formula & symmetry & system & functional & remark & result & lab value \\
\hline
chalcopyrite CdGeP₂ & I4̄2d, No. 122 & - & r2SCAN & - & lattice parameter a 5.757 Å; unit-cell parameter c 10.835 Å & a = 5.741, c = 10.775 Å \\
BiO₄I & Pca2₁, No. 29 & on the r2SCAN+rVV10 structure & B3LYP & - & calculated lowest direct bandgap 4.21 eV & - \\
Ti2SnC MAX phase & P63/mmc & - & revPBE+D3 & - & lattice parameter a 3.114 Å; unit-cell parameter c 13.551 Å & a = 3.163, c = 13.675 Å \\
blue vitriol (CuSO₄·5H₂O) & - & - & vdW-DF-cx & - & lattice parameter a 5.968 Å; lattice constant b 6.007 Å; unit-cell parameter c 10.797 Å; α 77.77 deg; lattice angle β 82.27 deg; lattice angle γ 73.32 deg & a = 5.968, b = 6.096, c = 10.637 Å (single crystal, 100 K, single-crystal X-ray diffraction, on the paper's own axes) \\
C14 Mn₂Ta & - & - & r2SCAN+rVV10 & in its own antiferromagnetic order & magnetic moment 0.00 μB/atom & - \\
wurtz-kesterite SnZnLi₂Se₄ & - & - & optB88-vdW & - & lattice parameter a 6.776 Å; lattice constant b 7.105 Å; unit-cell parameter c 10.753 Å; lattice angle β 129.01 deg & a = 6.685, b = 7.03 Å (single crystal, 296 K, single-crystal X-ray diffraction, on the paper's own axes) \\
Mo₅Ge₃ & P6₃/mcm, No. 193 & - & r2SCAN+rVV10 & - & local spin moment on Mo 0.18 μ_B & - \\
ε-SnCu₃ & Cmcm, No. 63 & - & BLYP & - & atomic volume 16.0 Å3/atom & volume = 14.29 Å³/atom (293 K, diffraction) \\
VCuRb₂S₄ & Fddd, No. 70 & - & HSE06 & - & calculated lowest direct bandgap 2.61 eV & - \\
ZnCs₂Ge₃Se₈ & P2₁2₁2₁, No. 19 & - & r2SCAN & - & atomic volume 31.8 Å3/atom & volume = 30.14 Å³/atom (293 K, diffraction) \\
GdPd & Cmcm & - & LAK & - & ΔEf -0.74 eV atom⁻¹ & formation enthalpy = -165.2 kJ/mol (powder, direct synthesis calorimetry) \\
Rh & - & - & r2SCAN+D4 & - & polycrystalline shear modulus G 168 GPa; Young's modulus (isotropic average) 423 GPa; ν_iso 0.260; C11 461 GPa; C12 210 GPa; C13 210 GPa & shear modulus = 147 GPa (fcc, 298 K, annealed), Young's modulus = 370 GPa, Poisson's ratio = 0.26 (fcc, 293 K), C11 = 412.6 GPa (single crystal, 300 K), C12 = 194 GPa (single crystal) \\
EuF3 & Pnma & - & rVV10 & - & lattice parameter a 6.700 Å; lattice constant b 7.089 Å; unit-cell parameter c 4.403 Å & a = 6.623, b = 7.018, c = 4.396 Å (293 K, X-ray diffraction, on the paper's own axes) \\
Cu₂PbO₂ & C2/c, No. 15 & - & r2SCAN & - & lattice parameter a 8.125 Å; lattice constant b 8.349 Å; unit-cell parameter c 6.013 Å; lattice angle β 132.51 deg & a = 8.223, b = 8.289, c = 6.015 Å (diffraction, on the paper's own axes) \\
SmK₃As₂S₈ & C2/c, No. 15 & - & optB86b-vdW & - & ΔEf -0.98 eV atom⁻¹ & - \\
Al₁₄Ca₁₂O₃₃ & I4̄, No. 82 & - & PBE+D3 & - & lattice parameter a 12.027 Å; unit-cell parameter c 11.930 Å & - \\
γ-Ge₃N₄ & - & - & r2SCAN+D3 & - & atomic volume 9.8 Å3/atom & - \\
rock salt SrTe & - & - & PBE0 & - & ΔEf -1.99 eV atom⁻¹ & - \\
Nowotny–Juza ZnLiP & - & - & AM05 & - & atomic volume 15.2 Å3/atom & volume = 16.08 Å³/atom (diffraction) \\
LiAlSi2O6 & C2/c & - & PBEsol & - & atomic volume 9.8 Å3/atom & volume = 9.74 Å³/atom (diffraction) \\
LBO (LiB₃O₅) & - & - & PET-MAD (a learned potential that was trained on r2SCAN), at its own relaxed structure and not DFT's & - & atomic volume 8.9 Å3/atom & volume = 8.90 Å³/atom (293 K, diffraction) \\
LaCuOSe & P4/nmm & on the r2SCAN structure & DD-r2SCANH with spin-orbit coupling & - & calculated Eg 2.80 eV & band gap = 2.8 eV (ZrCuSiAs type) \\
TbRbSe₂ & R3̄m, No. 166 & on the r2SCAN+rVV10 structure & DD-r2SCANH & 4f levels left out & calculated lowest direct bandgap 4.15 eV & - \\
Rh₂S₃ & Pbcn, No. 60 & - & RPBE & - & ΔEf -0.38 eV atom⁻¹ & formation enthalpy = -243 kJ/mol, or -0.504 eV/atom (orthorhombic, 298 K) \\
tetragonal Mn₂Sb & - & - & rev-vdW-DF2 & - & atomic volume 16.0 Å3/atom & volume = 18.17 Å³/atom (diffraction) \\
ScAu & Pm-3m & - & HSE06+D3 & - & ΔEf -0.86 eV atom⁻¹ & formation enthalpy = -152 kJ/mol \\
Sr2CaWO6 & P21/c & - & PBE & - & atomic volume 14.2 Å3/atom & volume = 13.84 Å³/atom (293 K, diffraction) \\
rock salt CdO & - & - & r2SCAN0 & - & calculated Eg 2.02 eV & optical gap = 2.3 eV (direct) \\
V5Ge3 & I4/mcm & - & r2SCAN+rVV10 & in its own antiferromagnetic order & magnetic moment 0.00 μB/atom & - \\
AlB2-type VB2 & P6/mmm & - & r2SCAN+rVV10 & - & atomic volume 7.7 Å3/atom & volume = 7.93 Å³/atom (295 K, diffraction) \\
beta-GaLiO₂ & - & - & LAK & - & calculated lowest direct bandgap 4.01 eV & band gap = 5.6 eV (powder, optical band gap) \\
orthorhombic WTe₂ & - & - & rVV10 & - & ΔEf 0.01 eV atom⁻¹ & formation enthalpy = -38 kJ/mol (single crystal, 298.15 K, fluorine combustion calorimetry) \\